Relaxed structures from a DFT study of interstitial Co in ZrO2 (P42/nmc)

They can include metastable forms and reference structures, such as a clean host or a free molecule. Learned potentials proposed many of the starting structures, and made any amorphous part.

A periodic cell (1 Co, 40 O and 20 Zr atoms, charge +2, net moment 3 μB), relaxed in HSE06:
61
Lattice="3.6008 7.2017 -5.2272 3.6008 7.2017 5.2272 7.2017 -3.6008 -5.2272" pbc="T T T"
O 9.894 2.73 -8.114
O 8.106 4.509 -7.616
Zr 9.946 4.489 -6.58
Zr 6.322 4.494 -6.537
O 6.257 2.685 -5.511
O 9.937 2.72 -5.506
O 6.293 6.268 -5.547
O 9.864 6.307 -5.492
O 13.582 9.9 -5.506
O 8.082 0.957 -5.037
O 4.481 4.44 -5.034
O 8.105 4.455 -5.032
O 11.686 8.14 -5.012
O 7.949 8.1 -4.835
Zr 8.001 -0.759 -3.973
Zr 8.11 2.704 -3.952
Zr 4.414 6.145 -3.977
Zr 8.205 6.171 -3.966
Zr 8.198 10.047 -3.971
Zr 4.535 2.675 -3.899
Zr 11.728 6.375 -3.908
Zr 11.711 9.901 -3.926
Co 6.302 8.106 -3.656
O 6.308 6.232 -2.972
O 6.302 9.983 -2.983
O 6.298 -0.932 -2.872
O 2.704 2.65 -2.902
O 6.333 2.746 -2.886
O 9.88 2.655 -2.881
O 9.909 6.339 -2.873
O 9.922 9.868 -2.892
O 8.081 0.882 -2.405
O 4.484 4.499 -2.413
O 8.129 4.518 -2.404
O 11.71 8.091 -2.39
O 8.131 11.704 -2.414
O 4.548 0.935 -2.298
O 4.614 8.096 -2.259
O 7.995 8.114 -2.271
Zr 2.7 0.901 -1.373
Zr 6.288 4.495 -1.363
Zr 9.869 8.113 -1.354
Zr 6.325 11.7 -1.365
Zr 6.342 0.894 -1.323
Zr 2.692 4.508 -1.313
Zr 9.869 4.502 -1.318
Zr 6.305 8.094 -1.016
O 2.69 2.733 -0.327
O 6.225 2.701 -0.283
O 9.948 6.291 -0.264
O 6.329 6.242 -0.233
O 6.266 9.949 -0.241
O 8.123 4.461 0.213
O 4.504 4.553 0.195
O 4.527 8.122 0.345
O 8.083 8.071 0.334
O 1.057 0.9 0.406
Zr 8.087 6.224 1.323
Zr 4.482 6.312 1.33
O 6.309 6.352 2.332
O 4.463 8.074 2.94

A periodic cell (1 Co, 40 O and 20 Zr atoms, charge +6, net moment 1 μB), relaxed in DD-RSH-CAM with forces of up to 0.25 eV/Å left:
61
Lattice="3.6008 7.2017 -5.2272 3.6008 7.2017 5.2272 7.2017 -3.6008 -5.2272" pbc="T T T"
O 9.861 2.637 -8.204
O 8.029 4.414 -7.805
Zr 9.908 4.468 -7.049
Zr 6.217 4.497 -6.662
O 9.435 3.066 -5.57
O 9.392 5.858 -5.574
O 13.607 9.797 -5.613
O 6.446 2.742 -5.41
O 6.388 6.241 -5.433
O 8.189 0.818 -5.112
O 4.528 4.394 -5.11
O 11.52 8.002 -5.071
O 8.194 8.198 -5.095
Co 9.704 4.487 -4.367
Zr 8.212 -0.977 -4.002
O 7.96 4.479 -3.987
Zr 4.501 6.181 -4.023
Zr 8.074 10.013 -4.029
Zr 7.997 2.44 -3.915
Zr 4.555 2.717 -3.912
Zr 11.888 6.322 -3.879
Zr 7.971 6.519 -3.942
Zr 11.537 9.802 -3.898
O 9.91 3.133 -3.122
O 9.9 5.849 -3.137
O 6.373 -0.907 -2.955
O 2.781 2.801 -2.804
O 6.282 6.244 -2.777
O 6.382 9.874 -2.831
O 9.786 9.905 -2.794
O 6.282 2.697 -2.727
O 4.553 0.876 -2.463
O 4.446 4.54 -2.499
O 11.601 8.029 -2.482
O 4.6 8.074 -2.512
O 8.183 0.956 -2.433
O 8.165 7.951 -2.416
Zr 2.616 4.459 -1.393
Zr 6.378 8.061 -1.425
Zr 2.846 0.855 -1.294
Zr 6.317 1.06 -1.339
Zr 10.219 4.467 -1.276
Zr 6.027 4.615 -1.281
Zr 6.299 11.56 -1.253
O 8.116 4.505 -1.205
Zr 9.9 8.181 -1.225
O 9.983 6.313 -0.356
O 2.749 2.689 -0.245
O 6.275 2.817 -0.165
O 6.217 9.804 -0.179
O 6.272 6.394 -0.141
O 4.37 4.649 0.113
O 0.961 0.841 0.179
O 8.197 4.495 0.224
O 8.194 8.166 0.177
O 4.249 8.104 0.298
Zr 8.179 6.431 1.271
Zr 4.73 6.33 1.386
O 6.428 6.263 2.435
O 4.444 4.649 2.75
O 4.743 8.104 2.812

A periodic cell (1 Co, 40 O and 20 Zr atoms, charge +5), relaxed in DD-RSH-CAM with forces of up to 0.25 eV/Å left:
61
Lattice="3.6008 7.2017 -5.2272 3.6008 7.2017 5.2272 7.2017 -3.6008 -5.2272" pbc="T T T"
O 9.944 2.77 -8.023
Zr 10.194 4.42 -6.524
Zr 6.004 4.543 -6.544
O 8.105 4.522 -6.44
O 6.247 2.701 -5.595
O 6.206 6.412 -5.632
O 13.434 9.963 -5.458
O 9.923 2.638 -5.397
O 9.948 6.218 -5.415
O 4.457 4.562 -5.071
O 11.643 8.018 -5.088
O 8.296 8.213 -5.067
O 8.03 0.849 -5.042
O 8.029 4.528 -5.01
Zr 8.053 2.588 -3.968
Zr 4.416 2.778 -4.025
Zr 11.753 6.207 -4.039
Zr 4.519 6.418 -4.029
Zr 8.077 -0.913 -3.917
Zr 8.289 6.423 -3.911
Zr 11.83 9.727 -3.948
Zr 7.948 9.917 -3.896
O 9.906 10.354 -3.13
O 6.246 2.701 -2.977
O 6.362 6.371 -3.011
O 2.649 2.739 -2.863
O 9.803 2.755 -2.819
O 10.04 6.314 -2.82
O 6.245 9.807 -2.835
O 6.348 -0.875 -2.746
O 8.192 4.599 -2.566
O 8.076 0.947 -2.461
O 4.432 4.54 -2.529
O 4.584 8.062 -2.495
O 8.22 8.166 -2.477
O 4.444 0.849 -2.431
O 11.669 8.268 -2.41
O 7.87 11.713 -2.422
Zr 6.319 4.533 -1.803
Zr 10 4.512 -1.43
Zr 2.666 4.558 -1.428
Zr 6.419 8.092 -1.388
Zr 6.311 0.811 -1.342
Zr 2.715 1.04 -1.279
Zr 6.174 11.744 -1.295
Zr 9.93 8.04 -1.245
O 6.783 3.1 -0.386
O 6.737 5.994 -0.388
O 6.274 9.904 -0.273
O 2.78 2.792 -0.215
O 9.78 6.277 -0.216
O 0.878 1.006 0.124
O 4.63 7.971 0.113
O 8.043 8.188 0.122
O 4.685 4.513 0.275
Co 6.481 4.53 0.83
O 8.271 4.534 1.195
Zr 8.218 6.535 1.303
Zr 4.307 6.27 1.363
O 6.3 5.899 2.104
O 4.572 7.979 2.753

A periodic cell (1 Co, 40 O and 20 Zr atoms, charge +4, net moment 1 μB), relaxed in DD-RSH-CAM with forces of up to 0.11 eV/Å left:
61
Lattice="3.6008 7.2017 -5.2272 3.6008 7.2017 5.2272 7.2017 -3.6008 -5.2272" pbc="T T T"
O 9.923 2.77 -8.122
O 8.102 4.487 -7.67
Zr 6.286 4.475 -6.597
Zr 9.937 4.483 -6.575
O 6.344 6.19 -5.621
O 6.227 2.699 -5.519
O 9.981 2.7 -5.518
O 9.832 6.354 -5.517
O 13.687 9.981 -5.517
O 8.017 0.996 -5.135
O 4.471 4.43 -5.065
O 8.19 4.405 -5.135
O 11.716 8.204 -5.079
O 4.96 8.094 -4.608
O 7.647 8.108 -4.608
Zr 8.012 -0.7 -4.071
Zr 8.197 6.1 -4.07
Zr 8.105 2.7 -4.003
Zr 4.427 6.11 -4.006
Zr 8.181 10.091 -4.006
Zr 4.56 2.702 -3.872
Zr 11.731 6.443 -3.886
Zr 11.706 9.901 -3.894
Co 6.304 8.101 -3.348
O 6.325 6.317 -3.115
O 6.282 9.886 -3.117
O 6.357 -0.99 -2.894
O 2.722 2.66 -2.922
O 6.365 2.662 -2.875
O 9.844 2.738 -2.874
O 9.851 6.393 -2.894
O 9.887 9.831 -2.895
O 8.178 0.843 -2.515
O 4.546 4.518 -2.462
O 8.032 4.557 -2.513
O 8.063 11.683 -2.462
O 11.708 8.115 -2.443
O 4.559 0.886 -2.179
O 4.81 8.046 -2.157
O 7.798 8.158 -2.157
Zr 6.432 0.871 -1.439
Zr 2.722 4.526 -1.371
Zr 9.777 4.529 -1.438
Zr 2.702 0.9 -1.316
Zr 6.281 4.417 -1.286
Zr 9.873 8.118 -1.348
Zr 6.327 11.786 -1.286
Zr 6.303 8.101 -0.726
O 2.661 2.81 -0.395
O 6.121 2.621 -0.29
O 9.978 6.246 -0.289
O 6.37 6.181 -0.202
O 6.235 10.021 -0.203
O 8.091 4.397 0.149
O 4.533 4.57 0.162
O 4.491 8.145 0.428
O 8.115 8.057 0.428
Zr 8.078 6.159 1.341
Zr 4.447 6.298 1.355
O 6.285 6.339 2.307
O 4.447 8.116 3.05

A periodic cell (1 Co, 40 O and 20 Zr atoms, charge +2, net moment 3 μB), relaxed in DD-RSH-CAM with forces of up to 0.12 eV/Å left:
61
Lattice="3.6008 7.2017 -5.2272 3.6008 7.2017 5.2272 7.2017 -3.6008 -5.2272" pbc="T T T"
O 9.881 2.721 -8.117
O 8.103 4.517 -7.593
Zr 9.939 4.488 -6.567
Zr 6.317 4.506 -6.536
O 6.305 6.292 -5.572
O 6.27 2.692 -5.513
O 9.94 2.707 -5.513
O 9.866 6.302 -5.49
O 13.573 9.894 -5.51
O 8.092 0.947 -5.001
O 4.488 4.447 -5.009
O 8.116 4.451 -5.001
O 11.684 8.134 -4.987
O 8.004 8.1 -4.835
Zr 4.398 6.148 -3.959
Zr 8.208 10.054 -3.959
Zr 7.983 -0.768 -3.946
Zr 4.538 2.676 -3.909
Zr 8.103 2.699 -3.941
Zr 8.226 6.167 -3.947
Zr 11.73 6.363 -3.912
Zr 11.705 9.901 -3.924
Co 6.304 8.102 -3.768
O 6.302 6.257 -3.001
O 6.305 9.946 -3
O 6.282 -0.915 -2.871
O 2.708 2.658 -2.92
O 6.33 2.733 -2.886
O 9.877 2.666 -2.886
O 9.926 6.316 -2.872
O 9.927 9.88 -2.89
O 8.084 0.864 -2.374
O 4.486 4.511 -2.393
O 8.124 4.534 -2.375
O 11.706 8.085 -2.365
O 8.121 11.692 -2.393
O 4.541 0.927 -2.308
O 4.583 8.102 -2.264
O 8.025 8.101 -2.263
Zr 2.703 0.9 -1.413
Zr 6.29 4.497 -1.351
Zr 6.317 11.706 -1.35
Zr 6.323 0.895 -1.307
Zr 2.689 4.492 -1.308
Zr 9.884 4.505 -1.307
Zr 9.869 8.112 -1.339
Zr 6.304 8.102 -1.066
O 2.705 2.709 -0.344
O 6.237 2.708 -0.282
O 6.334 6.256 -0.264
O 9.944 6.298 -0.262
O 6.275 9.947 -0.263
O 8.123 4.467 0.24
O 4.519 4.554 0.219
O 4.529 8.122 0.329
O 8.077 8.081 0.33
O 1.004 0.9 0.392
Zr 8.079 6.238 1.316
Zr 4.467 6.326 1.317
O 6.297 6.343 2.307
O 4.465 8.075 2.92

A periodic cell (1 Co, 40 O and 20 Zr atoms, charge +1, net moment 2 μB), relaxed in DD-RSH-CAM with forces of up to 0.16 eV/Å left:
61
Lattice="3.6008 7.2017 -5.2272 3.6008 7.2017 5.2272 7.2017 -3.6008 -5.2272" pbc="T T T"
O 9.907 2.727 -8.143
O 8.11 4.505 -7.6
Zr 9.945 4.498 -6.572
Zr 6.322 4.481 -6.546
O 6.29 6.257 -5.578
O 6.259 2.683 -5.536
O 9.928 2.719 -5.532
O 9.866 6.301 -5.514
O 13.567 9.899 -5.532
O 8.08 0.952 -5.014
O 4.479 4.449 -5.02
O 8.109 4.454 -5.007
O 11.675 8.134 -4.985
O 7.966 8.098 -4.838
Zr 8.053 -0.784 -3.981
Zr 4.455 6.18 -3.991
Zr 8.162 6.192 -3.973
Zr 8.16 10.018 -3.989
Zr 4.515 2.698 -3.899
Zr 8.114 2.701 -3.944
Zr 11.711 6.364 -3.905
Zr 11.711 9.898 -3.929
Co 6.3 8.104 -3.516
O 6.304 6.095 -3.013
O 6.308 10.113 -3.02
O 6.32 -0.935 -2.895
O 2.691 2.646 -2.926
O 6.321 2.745 -2.915
O 9.899 2.656 -2.911
O 9.893 6.344 -2.897
O 9.909 9.87 -2.918
O 8.075 0.916 -2.377
O 4.466 4.469 -2.395
O 8.144 4.487 -2.373
O 11.707 8.097 -2.376
O 8.152 11.73 -2.396
O 4.542 0.925 -2.273
O 4.61 8.094 -2.225
O 7.999 8.109 -2.227
Zr 6.287 4.485 -1.38
Zr 6.331 11.71 -1.38
Zr 2.708 0.901 -1.33
Zr 6.337 0.895 -1.318
Zr 2.694 4.52 -1.321
Zr 9.884 4.503 -1.311
Zr 9.874 8.106 -1.347
Zr 6.305 8.098 -1.001
O 2.685 2.744 -0.356
O 6.233 2.7 -0.308
O 6.324 6.237 -0.257
O 9.936 6.301 -0.285
O 6.267 9.958 -0.264
O 4.506 4.547 0.209
O 8.124 4.467 0.245
O 1.02 0.903 0.392
O 4.524 8.117 0.361
O 8.072 8.079 0.362
Zr 8.107 6.235 1.327
Zr 4.503 6.295 1.327
O 6.321 6.358 2.307
O 4.472 8.085 2.952

A periodic cell (1 Co, 40 O and 20 Zr atoms, net moment 1 μB), relaxed in DD-RSH-CAM with forces of up to 0.12 eV/Å left:
61
Lattice="3.6008 7.2017 -5.2272 3.6008 7.2017 5.2272 7.2017 -3.6008 -5.2272" pbc="T T T"
O 9.805 2.717 -8.063
O 8.069 4.551 -7.555
Zr 9.875 4.448 -6.526
Zr 6.314 4.462 -6.509
O 6.378 6.349 -5.704
O 9.928 2.647 -5.489
O 6.282 2.661 -5.486
O 13.433 9.853 -5.462
O 9.918 6.21 -5.446
O 4.497 4.486 -4.968
O 8.138 0.867 -4.93
O 8.108 4.427 -4.943
O 11.639 8.06 -4.913
O 8.304 8.035 -4.845
Co 6.287 7.959 -4.429
Zr 4.536 2.661 -3.972
Zr 8.114 -0.953 -3.853
Zr 8.097 2.621 -3.881
Zr 4.318 6.194 -3.868
Zr 8.203 6.163 -3.891
Zr 11.687 6.255 -3.933
Zr 8.085 9.854 -3.854
Zr 11.64 9.877 -3.935
O 6.273 6.359 -3.085
O 2.715 2.654 -2.959
O 9.884 2.707 -2.874
O 6.291 2.846 -2.921
O 6.302 10.267 -2.867
O 6.299 -0.925 -2.813
O 9.912 6.323 -2.84
O 9.914 9.895 -2.843
O 4.606 0.957 -2.378
O 8.032 1.007 -2.284
O 4.437 4.544 -2.332
O 8.101 4.568 -2.307
O 11.713 8.043 -2.298
O 4.47 8.119 -2.274
O 8.093 8.172 -2.261
O 8.178 11.831 -2.326
Zr 2.719 0.855 -1.68
Zr 6.267 4.426 -1.334
Zr 6.279 8.058 -1.304
Zr 9.899 8.067 -1.305
Zr 6.315 11.681 -1.327
Zr 6.312 0.827 -1.209
Zr 2.668 4.417 -1.236
Zr 9.889 4.464 -1.236
O 6.246 6.244 -0.427
O 2.684 2.531 -0.33
O 6.332 2.691 -0.272
O 6.279 9.888 -0.301
O 9.863 6.296 -0.241
O 4.451 4.429 0.266
O 8.102 4.477 0.29
O 4.51 8.061 0.298
O 8.074 8.071 0.287
O 0.678 0.819 0.365
Zr 4.453 6.232 1.257
Zr 8.191 6.265 1.287
O 6.324 6.445 2.13
O 4.432 8.118 2.872

A periodic cell (1 Co, 40 O and 20 Zr atoms, charge -1), relaxed in DD-RSH-CAM with forces of up to 0.12 eV/Å left:
61
Lattice="3.6008 7.2017 -5.2272 3.6008 7.2017 5.2272 7.2017 -3.6008 -5.2272" pbc="T T T"
O 9.774 2.736 -8.048
O 8.088 4.582 -7.545
Zr 6.31 4.435 -6.538
Zr 9.896 4.464 -6.501
O 6.401 6.28 -5.72
O 6.245 2.663 -5.516
O 9.915 2.665 -5.455
O 9.92 6.229 -5.436
O 13.415 9.889 -5.437
O 8.067 0.882 -4.899
O 8.128 4.415 -4.93
O 4.432 4.468 -4.941
O 8.159 7.97 -4.879
O 11.671 8.044 -4.889
Co 6.3 7.725 -4.511
Zr 8.249 -1.051 -3.953
Zr 4.538 2.623 -3.99
Zr 8.178 6.118 -3.856
Zr 11.687 6.223 -3.928
Zr 7.934 9.788 -3.927
Zr 11.575 9.876 -3.926
Zr 8.106 2.624 -3.849
Zr 4.318 6.148 -3.815
O 2.715 2.637 -3.004
O 6.266 2.947 -2.966
O 6.27 6.131 -2.994
O 9.913 2.77 -2.872
O 9.845 9.959 -2.881
O 6.277 10.427 -2.894
O 6.384 -0.913 -2.809
O 9.912 6.329 -2.831
O 4.643 0.985 -2.379
O 8.134 4.54 -2.27
O 4.381 4.557 -2.294
O 4.465 8.071 -2.314
O 11.665 8.104 -2.302
O 8.1 8.155 -2.284
O 8.173 11.968 -2.261
O 8.029 1.177 -2.207
Zr 2.753 0.907 -1.613
Zr 6.275 8.043 -1.379
Zr 9.912 4.42 -1.282
Zr 2.618 4.531 -1.267
Zr 6.236 4.454 -1.32
Zr 9.885 8.029 -1.264
Zr 6.321 11.71 -1.286
Zr 6.339 0.81 -1.221
O 2.675 2.728 -0.399
O 6.195 6.283 -0.421
O 6.296 9.842 -0.354
O 6.301 2.641 -0.292
O 9.934 6.214 -0.231
O 0.846 0.721 0.33
O 4.523 4.45 0.304
O 8.028 4.489 0.315
O 8.165 8.022 0.274
O 4.456 8.072 0.276
Zr 4.516 6.228 1.276
Zr 8.249 6.246 1.332
O 6.374 6.503 2.128
O 4.468 8.151 2.88

A periodic cell (1 Co, 40 O and 20 Zr atoms, charge -1, net moment 2 μB), relaxed in DD-RSH-CAM:
61
Lattice="3.6008 7.2017 -5.2272 3.6008 7.2017 5.2272 7.2017 -3.6008 -5.2272" pbc="T T T"
O 9.75 2.713 -8.043
O 8.083 4.604 -7.542
Zr 6.323 4.444 -6.516
Zr 9.867 4.427 -6.49
O 6.431 6.336 -5.731
O 9.91 2.627 -5.464
O 6.265 2.661 -5.505
O 9.915 6.192 -5.426
O 13.389 9.863 -5.439
O 4.455 4.487 -4.959
O 8.108 0.859 -4.891
O 8.116 4.408 -4.932
O 8.309 8.003 -4.882
O 11.637 8.033 -4.879
Co 6.295 7.879 -4.372
Zr 4.534 2.638 -3.997
Zr 11.587 9.881 -3.956
Zr 8.181 -1.035 -3.878
Zr 8.204 6.137 -3.89
Zr 11.687 6.213 -3.922
Zr 8.005 9.795 -3.862
Zr 8.109 2.61 -3.836
Zr 4.273 6.178 -3.837
O 6.259 6.203 -3.098
O 2.72 2.629 -2.993
O 6.265 2.942 -2.978
O 9.913 2.778 -2.866
O 9.892 9.959 -2.857
O 6.284 10.489 -2.931
O 6.355 -0.882 -2.786
O 9.917 6.298 -2.827
O 4.637 0.99 -2.383
O 4.379 4.557 -2.312
O 8.113 4.564 -2.287
O 11.694 8.038 -2.275
O 4.417 8.075 -2.29
O 8.144 8.169 -2.259
O 8.202 11.955 -2.281
O 8.023 1.168 -2.206
Zr 2.756 0.85 -1.659
Zr 6.241 4.44 -1.352
Zr 6.275 8.054 -1.41
Zr 9.91 4.437 -1.265
Zr 9.909 8.034 -1.256
Zr 6.328 11.71 -1.311
Zr 6.321 0.801 -1.187
Zr 2.642 4.433 -1.226
O 6.178 6.263 -0.477
O 2.678 2.55 -0.355
O 6.291 9.858 -0.361
O 6.342 2.68 -0.301
O 9.907 6.251 -0.225
O 0.702 0.753 0.325
O 4.474 4.418 0.279
O 8.06 4.5 0.305
O 8.142 8.041 0.279
O 4.456 8.055 0.292
Zr 4.496 6.213 1.246
Zr 8.254 6.262 1.313
O 6.366 6.509 2.08
O 4.47 8.141 2.882

A periodic cell (1 Co, 40 O and 20 Zr atoms, charge +2, net moment 1 μB), relaxed in DD-RSH-CAM with forces of up to 0.13 eV/Å left:
61
Lattice="3.6008 7.2017 -5.2272 3.6008 7.2017 5.2272 7.2017 -3.6008 -5.2272" pbc="T T T"
O 9.922 2.74 -8.152
O 8.129 4.505 -7.621
Zr 6.315 4.478 -6.581
Zr 9.975 4.497 -6.578
O 6.282 6.226 -5.602
O 6.253 2.692 -5.524
O 9.961 2.715 -5.541
O 9.84 6.325 -5.515
O 13.596 9.904 -5.544
O 8.068 0.977 -5.072
O 8.143 4.436 -5.053
O 4.479 4.432 -5.047
O 11.68 8.152 -5.032
O 7.779 8.098 -4.702
Zr 8.04 -0.747 -4.04
Zr 8.111 2.702 -3.97
Zr 4.447 6.15 -4.028
Zr 8.183 6.142 -3.998
Zr 8.172 10.053 -3.991
Zr 4.528 2.713 -3.877
Zr 11.721 6.394 -3.893
Zr 11.721 9.892 -3.927
Co 6.266 8.096 -3.415
O 6.312 6.189 -3.062
O 6.295 10.015 -3.07
O 6.346 -0.946 -2.898
O 2.703 2.672 -2.918
O 6.342 2.71 -2.896
O 9.884 2.691 -2.908
O 9.888 6.354 -2.898
O 9.913 9.883 -2.918
O 8.117 0.894 -2.445
O 4.505 4.484 -2.426
O 8.112 4.517 -2.413
O 11.708 8.113 -2.418
O 8.113 11.704 -2.426
O 4.545 0.904 -2.19
O 4.696 8.07 -2.193
O 7.98 8.143 -2.135
Zr 6.388 0.889 -1.375
Zr 2.706 4.521 -1.354
Zr 9.875 8.119 -1.353
Zr 6.322 11.719 -1.365
Zr 2.697 0.897 -1.309
Zr 6.289 4.465 -1.349
Zr 9.865 4.509 -1.348
Zr 6.334 8.099 -0.874
O 2.655 2.772 -0.381
O 6.176 2.667 -0.306
O 9.933 6.299 -0.288
O 6.346 6.206 -0.228
O 6.256 9.989 -0.231
O 8.117 4.438 0.214
O 4.511 4.555 0.185
O 1.068 0.902 0.43
O 4.521 8.131 0.384
O 8.053 8.075 0.452
Zr 8.098 6.192 1.348
Zr 4.484 6.3 1.332
O 6.305 6.323 2.312
O 4.465 8.098 2.966

A periodic cell (1 Co, 40 O and 20 Zr atoms, charge +2, net moment 3 μB), relaxed in DD-RSH-CAM with forces of up to 0.19 eV/Å left:
61
Lattice="3.6008 7.2017 -5.2272 3.6008 7.2017 5.2272 7.2017 -3.6008 -5.2272" pbc="T T T"
O 9.904 2.727 -8.138
O 8.112 4.507 -7.617
Zr 9.962 4.491 -6.587
Zr 6.32 4.488 -6.55
O 6.287 6.257 -5.571
O 6.246 2.678 -5.532
O 9.945 2.723 -5.527
O 9.859 6.302 -5.507
O 13.598 9.901 -5.527
O 8.077 0.968 -5.049
O 4.481 4.432 -5.039
O 8.109 4.443 -5.036
O 11.674 8.15 -5.017
O 7.908 8.1 -4.787
Zr 8.012 -0.738 -3.995
Zr 8.108 2.701 -3.956
Zr 4.426 6.133 -3.998
Zr 8.203 6.149 -3.984
Zr 8.198 10.061 -3.989
Zr 4.532 2.694 -3.891
Zr 11.726 6.39 -3.902
Zr 11.716 9.899 -3.925
Co 6.301 8.105 -3.575
O 6.311 6.179 -3.009
O 6.302 10.031 -3.017
O 6.314 -0.934 -2.89
O 2.7 2.661 -2.912
O 6.333 2.739 -2.902
O 9.88 2.661 -2.901
O 9.898 6.35 -2.892
O 9.918 9.872 -2.911
O 8.084 0.892 -2.417
O 4.48 4.488 -2.419
O 8.133 4.512 -2.411
O 11.707 8.099 -2.398
O 8.138 11.709 -2.421
O 4.546 0.93 -2.253
O 4.648 8.083 -2.199
O 7.965 8.124 -2.208
Zr 2.704 0.9 -1.352
Zr 6.288 4.493 -1.382
Zr 9.869 8.113 -1.365
Zr 6.328 11.703 -1.385
Zr 6.351 0.895 -1.333
Zr 2.696 4.515 -1.326
Zr 9.864 4.5 -1.326
Zr 6.309 8.095 -0.925
O 2.675 2.745 -0.349
O 6.206 2.699 -0.303
O 9.947 6.298 -0.281
O 6.34 6.217 -0.234
O 6.249 9.975 -0.243
O 8.132 4.449 0.216
O 4.502 4.558 0.19
O 4.54 8.123 0.39
O 8.054 8.072 0.393
O 1.081 0.902 0.451
Zr 8.092 6.205 1.33
Zr 4.481 6.301 1.337
O 6.311 6.339 2.321
O 4.461 8.078 2.975

A periodic cell (40 O and 20 Zr atoms), relaxed in DD-RSH-CAM with forces of up to 0.17 eV/Å left:
60
Lattice="3.6008 7.2017 -5.2272 3.6008 7.2017 5.2272 7.2017 -3.6008 -5.2272" pbc="T T T"
O 9.899 2.769 -8.154
O 8.098 4.563 -7.55
Zr 6.306 4.519 -6.535
Zr 9.905 4.515 -6.546
O 6.281 2.719 -5.53
O 9.907 2.722 -5.537
O 6.318 6.324 -5.526
O 9.882 6.318 -5.54
O 13.487 9.917 -5.538
O 8.105 0.926 -4.941
O 4.5 4.528 -4.938
O 8.088 4.512 -4.936
O 8.099 8.132 -4.933
O 11.687 8.117 -4.939
Zr 8.104 -0.883 -3.939
Zr 4.499 2.72 -3.933
Zr 8.105 2.713 -3.918
Zr 4.494 6.317 -3.916
Zr 8.093 6.314 -3.941
Zr 11.701 6.32 -3.911
Zr 8.101 9.923 -3.915
Zr 11.704 9.917 -3.936
O 6.306 -0.848 -2.927
O 2.705 2.758 -2.911
O 6.296 2.756 -2.911
O 9.91 2.754 -2.922
O 6.302 6.344 -2.91
O 9.892 6.367 -2.926
O 9.908 9.943 -2.917
O 6.293 9.975 -2.914
O 4.501 0.948 -2.321
O 8.101 0.965 -2.327
O 8.104 4.545 -2.325
O 4.497 4.561 -2.323
O 11.706 8.147 -2.327
O 4.507 8.153 -2.32
O 8.091 8.171 -2.319
O 8.107 11.744 -2.326
Zr 2.707 0.912 -1.321
Zr 6.302 0.918 -1.311
Zr 2.698 4.51 -1.308
Zr 6.303 4.514 -1.321
Zr 9.903 4.517 -1.311
Zr 6.302 8.118 -1.298
Zr 9.898 8.121 -1.323
Zr 6.306 11.713 -1.324
O 2.683 2.716 -0.3
O 6.303 2.723 -0.302
O 6.29 6.32 -0.293
O 9.9 6.326 -0.311
O 6.304 9.927 -0.297
O 0.885 0.913 0.292
O 4.489 4.517 0.287
O 8.096 4.525 0.29
O 4.497 8.128 0.293
O 8.086 8.118 0.292
Zr 4.506 6.313 1.29
Zr 8.098 6.315 1.308
O 6.293 6.357 2.321
O 4.499 8.172 2.909

A periodic cell (1 Co, 40 O and 20 Zr atoms, charge +7, net moment 2 μB), relaxed in HSE06:
61
Lattice="3.6008 7.2017 -5.2272 3.6008 7.2017 5.2272 7.2017 -3.6008 -5.2272" pbc="T T T"
O 9.901 2.795 -8.005
Zr 10.193 4.386 -6.53
Zr 6.003 4.544 -6.5
O 8.101 4.515 -6.46
O 6.227 2.7 -5.608
O 6.189 6.42 -5.634
O 9.963 2.6 -5.356
O 9.941 6.176 -5.373
O 13.437 9.975 -5.433
O 8.021 0.845 -5.092
O 4.436 4.574 -5.071
O 11.625 8.001 -5.128
O 8.276 8.208 -5.098
O 8.001 4.518 -5.028
Zr 8.037 2.582 -3.972
Zr 4.397 2.801 -4.008
Zr 11.752 6.176 -4.026
Zr 4.515 6.441 -4.048
Zr 11.86 9.649 -3.974
Zr 8.046 -0.894 -3.914
Zr 8.289 6.397 -3.895
Zr 7.924 9.876 -3.863
O 9.945 10.365 -3.158
O 6.238 2.752 -2.981
O 6.362 6.371 -2.994
O 2.629 2.738 -2.802
O 9.786 2.734 -2.781
O 10.036 6.305 -2.771
O 6.226 9.835 -2.774
O 6.308 -0.929 -2.714
O 8.201 4.595 -2.602
O 4.446 0.87 -2.455
O 8.034 0.924 -2.495
O 4.401 4.571 -2.524
O 4.577 8.071 -2.529
O 8.215 8.203 -2.508
O 11.635 8.243 -2.46
O 7.892 11.707 -2.459
Zr 6.309 4.554 -1.864
Zr 10.004 4.515 -1.439
Zr 2.606 4.556 -1.449
Zr 6.384 8.173 -1.395
Zr 6.29 0.708 -1.331
Zr 6.171 11.75 -1.327
Zr 2.736 1.081 -1.236
Zr 9.909 8.02 -1.233
O 6.86 3.146 -0.372
O 6.826 5.949 -0.36
O 2.833 2.851 -0.152
O 9.767 6.267 -0.157
O 6.264 9.928 -0.229
O 0.904 1.045 0.084
O 4.667 7.949 0.086
O 8.033 8.203 0.098
O 4.864 4.514 0.274
Co 6.546 4.52 0.839
O 8.241 4.531 1.152
Zr 8.221 6.615 1.299
Zr 4.284 6.298 1.391
O 6.333 5.87 2.087
O 4.58 7.953 2.718
